PET-OMAD-S (machine-learned potential) run on Pb2CdS2Se (P3m1), neutral Se-on-Pb antisite (next to 6 S), 24-atom cell, from the pure elements finished: energy of formation = 1.79 eV
PBEsol run on TiNbRu4Al2 (P4/mmm, tetragonal), Si-for-Al substitution (site 1 of 2), substituted fraction x = 1/8 finished: substitution energy E_sub = -0.63 eV
PBE run on AlInCO (P3m1, trigonal) finished: DOS within ~0.4 eV of EF = 0.164 states/eV per atom
revPBE run on GaAl2Bi3 (010) (Imm2, orthorhombic), 20.2 Å thick film (remark: doubtful: the gap is so narrow that the bands may be crossed or inverted) finished: theoretical electronic band gap = 0.13 eV
PET-MAD-S 1.6 (machine-learned potential) run on CsCl-type thorium monophosphide finished: elastic stiffness coefficient c11 = 153.3 GPa, elastic stiffness coefficient c12 = 60.41 GPa, elastic stiffness coefficient c44 = -3.72 GPa
r2SCAN run on ZrSnS2Se2 (Pm, monoclinic), freestanding sheet, layer count 1 finished: electron work function = 6.12 eV
revTPSS run on HfZrO4 (Pc), (010) surface, 10.5 Å film (remark: doubtful: it includes the strain energy of another functional's geometry) finished: surface energy per unit area = 1.45 J m⁻²
r2SCAN+D3(BJ) run on YCI (C2/m, monoclinic) finished: DOS within ~0.2 eV of EF = 0.298 states/eV per atom
GLLB-SC run on NaCl-type potassium hydride finished: theoretical electronic band gap = 7.66 eV
PET-MAD-S 1.6+D3(BJ) (machine-learned potential) run on GaAlAsSb (P3m1), Se substituting for Sb, under -2% of biaxial strain in the (0001) plane (on the ordered crystal's own axes), 1 in 9 finished: substitution energy E_sub = -0.81 eV
PBEsol run on NiPt (R-3m, rhombohedral) finished: V/N = 13.0 Å³ per atom
BLYP run on cubic SrTiO3 (Pm-3m), Ba substituting for Sr, 1 in 8 (remark: doubtful: it includes the strain energy of another functional's geometry) finished: substitution energy E_sub = 0.61 eV
LDA run on AuGe2 (Fm-3m, cubic) finished: V/N = 19.7 Å³ per atom
PBE run on Si2GeN4 (010) (P21/m, monoclinic), 5.9 Å thick film finished: conduction band minimum below the vacuum level = 4.48 eV
PBE run on monoclinic FePO4 (P21/c) finished: highest spin moment of any atom = 4.172 μ_B [lab value: FePO4 (Pnma): ordered moment = 4.15 μB (for Fe, at 2 K, by neutron diffraction, on a powder)]
LAK run on Zr6C5N (P-3m1), neutral Zr vacancy (site 3 of 3), 36-atom cell, from the pure elements (remark: doubtful: it includes the strain energy of another functional's geometry) finished: energy of formation = 9.37 eV
PET-OMat-S (machine-learned potential) run on Sn4Se7S (R3m) finished: bulk modulus B0 = 32 GPa
LDA run on Mo2Ga5 (100) (P4/mbm, tetragonal), 4.6 Å thick film (remark: doubtful: it includes the strain energy of another functional's geometry) finished: surface energy per unit area = 1.64 J m⁻²
PBE run on ordered Sn0.25Si0.75O2 (Cmmm, orthorhombic), neutral missing Si atom (site 2 of 2), relative to the pure elements, supercell of 24 atoms (remark: doubtful: it includes the strain energy of another functional's geometry) finished: energy of formation = 12.92 eV
PBE run on gamma-molybdenum monocarbide (11-20) (P-6m2, hexagonal), 8.7 Å thick film finished: mean nearest-neighbor separation = 2.128 Å, z_max − z_min of the slab's atomic positions = 7.101 Å, smallest interatomic separation = 2.029 Å
CHGNet 0.3.0 (machine-learned potential) run on PtNiSi2 (100) (Pmn21, orthorhombic), 7.0 Å thick film finished: surface energy per unit area = 0.91 J m⁻²
HSE06 run on Sn3S4Se2 (P-3m1, trigonal), P-for-Se substitution, substituted fraction x = 1/8 finished: theoretical widest band gap in the vicinity of the Fermi level = 0.670 eV, theoretical highest occupied to lowest unoccupied eigenvalue gap = 0.000 eV, total spin moment ms of the cell = 1 μ_B, highest spin moment of any atom = 0.230 μ_B
r2SCAN run on LiAsSe2 (C2/m), neutral Se vacancy (6-fold site), 32-atom cell, from the pure elements (remark: doubtful: it includes the strain energy of another functional's geometry) finished: energy of formation = 0.88 eV
PBEsol run on BaGe5 (Imma, orthorhombic) finished: V/N = 22.7 Å³ per atom [lab value: volume = 23.24 Å³/atom (293 K, diffraction)]